In the lab, Si (Fd-3m) shows a volume of 20.02 Å³/atom (300 K, diffraction). cubic Si (space group I-43m) was studied in DFT-LDA, where its volume equals 21.7 Å³/atom.
Within PET-OMat-S (machine-learned potential), Ruddlesden-Popper Sr2ZrO4 (space group I4/mmm) (at 4 GPa) is found to have a volume of 15.3 Å³/atom.
MgCdTe2 (space group P-4m2) (-2.4% uniaxial strain along [001]) was studied in SevenNet-l3i5 (machine-learned potential), where its volume equals 35.3 Å³/atom.
ZrWO5 (space group Pmn21) (+1.2% biaxial strain in the (010) plane) was studied in GGA-PBEsol, where its volume equals 14.6 Å³/atom.
trigonal InGaAlAs3 (space group P3m1) was studied in GGA-PBEsol, where its volume equals 24.6 Å³/atom.
Within PBE+D3, In4Se3S (space group P3m1) is found to have a volume of 29.0 Å³/atom.
Measurements on WC (P-6m2) find a volume of 10.32 Å³/atom (diffraction). Within DFT-LDA, δ-WC is found to have a volume of 10.1 Å³/atom.
cubic Nb4CN3 (space group Pm-3m) was studied in r²SCAN, where its volume equals 10.9 Å³/atom.
Bi2Sb2Se3Te3 (space group R3m) was studied in DFT-LDA, where its volume equals 29.3 Å³/atom.
rhombohedral CdMg6Se3Te4 (space group R3m) was studied in PET-OMat-S (machine-learned potential), where its volume equals 31.4 Å³/atom.
hexagonal MoHfS4 (space group P-6m2) was studied in r2SCAN+D3(BJ), where its volume equals 19.9 Å³/atom.
L12 CoNi3 (space group Pm-3m) was studied in r²SCAN, where its volume equals 10.6 Å³/atom.